- Si5C4Ge in Cm, monoclinic, B_Si center (site 3 of 5), 1 out of 15: PET-OMat-S (machine-learned potential) substitution energy E_sub 0.22 eV
- ThNiIn (10-10) surface in P-62m, hexagonal, 18.8 Å thick: PET-OMat-S (machine-learned potential) E_surf 1.24 J/m^2
- CaAl2Si2 (11-20) surface in P-3m1, trigonal, 8.3 Å thick: PBEsol+D3 calculated minimum direct energy gap 0.804 eV
- bcc molybdenum: WC electronic density of states near the Fermi level (within about 0.4 eV) 0.640 states/eV per atom, Drude plasma energy ħω_p averaged over directions 8.837 eV, direction-averaged ρλ 5.859 10⁻¹⁶ Ω m²; vs lab value: plasma energy = 7.5 eV; Mo (Im-3m): product of resistivity and mean free path = 6.2 10⁻¹⁶ Ω m² (film, 295 K, by Fuchs' model, Fuchs-Sondheimer fit of resistivity against thickness)
- ScGe2SbSe5 in P3m1, trigonal, free-standing 2D crystal, 2L: DFT (LDA) (remark: doubtful) workfunction 4.16 eV
- Heusler TiAlCo2: rSCAN calculated energy band gap 0.00 eV
- diamond cubic Si in Fd-3m, (001) surface, 16.3 Å film, hydrogen-capped: PET-OMat-S (machine-learned potential) surface energy γ relative to the bulk crystal and gas-phase H2 0.384 J/m^2
- α-Sr2CrO4 (001) surface in I4/mmm, tetragonal, 12.5 Å thick: DFT-r2SCAN E_surf 0.70 J/m^2
- CdHg2ZnTe4 in I-4: PBE0+D3(BJ) calculated widest band gap in the vicinity of the Fermi level 1.509 eV, calculated electronic gap between occupied and empty levels 1.509 eV
- WMoN2 in P3m1, trigonal: DFT-PBEsol electronic density of states near the Fermi level (within about 0.2 eV) 0.671 states/eV per atom, mean carrier speed at the Fermi energy 3.563 10⁵ m/s
- magnesium metasilicate ilmenite (11-20) surface, 7.2 Å thick: DFT-PBE E_surf 1.29 J/m^2
- CaAl2Si2-type BaCd2As2 (10-11) surface in P-3m1, trigonal, 10.6 Å thick: DFT-HSE06 electron affinity χ 2.82 eV
- B2NP in R3m, rhombohedral, Ge_B center (next to 1 N), 1 out of 26: PET-OMat-S (machine-learned potential) substitution energy E_sub 4.81 eV
- zinc silicon diarsenide in R3m, rhombohedral, Sb_Zn center, 1 out of 7: DFT-PBE electronic density of states near the Fermi level (within about 0.4 eV) 0.247 states/eV per atom
- tin monocarbide (10-10) surface in P63mc, hexagonal, 9.2-Å-thick slab passivated with hydrogen: HSEsol calculated minimum direct energy gap 2.710 eV
- WSiC2 (11-20) surface in P63mc, hexagonal, 7.7 Å thick: r2SCAN+SOC (remark: doubtful: it includes the strain energy of another functional's geometry) E_surf 2.09 J/m^2
- Ge5Si3 in Cm, monoclinic, P_Si center (site 5 of 6), 16.7% P doping: DFT-PBE unit cell dimension a 26.97 Å, lattice constant b 4.055 Å, lattice parameter c 6.821 Å, doped-site bond distance d_avg, averaged over the 4 nearest neighbours 2.436 Å, per-atom volume change ΔV/V0 0.147 %
- V2CrTa3C6 in P-6, hexagonal: PET-OMat-S (machine-learned potential) Hill shear modulus 103.5 GPa, modulus of elasticity (Hill average) 275.0 GPa, C11 364.1 GPa, C12 238.8 GPa, C13 160.3 GPa, C33 574.3 GPa
- thallium bismuth ditelluride, thin film exposing the (11-20) face, ≈11 Å thick, Bi → Lu substitution at the outermost Bi sites: HSEsol VBM depth below vacuum 4.75 eV
- cadmium(II) selenide, thin film exposing the (10-10) face, thickness ≈ 8 Å: DFT-HSE06 electron affinity χ 4.08 eV
- gallium(III) antimonide in P3m1, trigonal, H_i[0] center, Sb-rich environment, 36 atoms per supercell: DFT-PBEsol (remark: doubtful) defect formation enthalpy ΔHf 1.12 eV
- HfSiC2 in P3m1, trigonal: DFT-PBE calculated energy band gap 1.25 eV
- Bi2Sb2Se3Te3 in Cm, monoclinic: PBE+D3(BJ) cell volume per atom 29.9 Å³/atom
- CuRh2N2Cl2 in R3m, rhombohedral, Rh_Cu[0] center (3-fold site), supercell size: 28 atoms: DFT-PBE electronic density of states near the Fermi level (within about 0.4 eV) 0.466 states/eV per atom